MgCd2ZnTe4 [Pmm2, no. 25] by DFT-PBEsol => cell volume per atom 32.3 Å³ per atom
KOsF6 [R-3] by r²SCANh => cell volume per atom 14.6 Å³ per atom [experiment: volume 15.14 Å³/atom (diffraction)]
CuAl2 [P2/m, no. 10] by EAM (force field) => cell volume per atom 15.2 Å³ per atom [experiment: CuAl2 (I4/mcm): volume 14.96 Å³/atom (diffraction)]
Ti2HfSn [Cmcm] by PET-OMat-S (machine-learned potential) => cell volume per atom 19.2 Å³ per atom
WAlO4 [Cmmm, no. 65], +2% (001) biaxial strain by PET-OMAD-S (machine-learned potential) => cell volume per atom 10.2 Å³ per atom [experiment: unstrained WAlO4 (C2/m): volume 9.78 Å³/atom (diffraction)]
SrCaZn [P4/nmm, no. 129] by r²SCAN+D3(BJ) => cell volume per atom 33.9 Å³ per atom
half-Heusler TiCoAs [F-43m, no. 216], external pressure of 16 GPa by PET-OMat-S+D3(BJ) (machine-learned potential) => cell volume per atom 13.1 Å³ per atom
SrMgIn2Zn2 [P-3m1, no. 164] by r²SCAN+rVV10 => cell volume per atom 23.3 Å³ per atom
Mg2HgZn3O6 [P3m1, no. 156] by DFT-HSE06 => cell volume per atom 12.7 Å³ per atom
SrNi3 [R-3m, no. 166] by SevenNet-0 (machine-learned potential) => cell volume per atom 18.2 Å³ per atom
M-type LuTaO4 [C2/c], -1.6% biaxial strain in the (001) plane by DFT-PBEsol => cell volume per atom 11.5 Å³ per atom [experiment: unstrained LuTaO4 (P2/c): volume 11.92 Å³/atom (diffraction)]
BaSr2CaSe4 [P2/m, no. 10], under uniaxial strain of -1% in the [100] direction by DFT-r2SCAN => cell volume per atom 31.1 Å³ per atom
γ-GeTe [Pnma], +2% biaxial strain in the (001) plane by rVV10 => cell volume per atom 30.0 Å³ per atom [experiment: unstrained GeTe (Fm-3m): volume 27.16 Å³/atom (diffraction)]
Zn2InGa [P4/mmm, no. 123] by SevenNet-l3i5 (machine-learned potential) => cell volume per atom 19.4 Å³ per atom
MgRuZn [Imma, no. 74] by DFT-PBEsol => cell volume per atom 15.5 Å³ per atom
Cd5ZnSeS3Te2 [Cm, no. 8], -2% (010) biaxial strain by DFT-HSE06 => cell volume per atom 27.6 Å³ per atom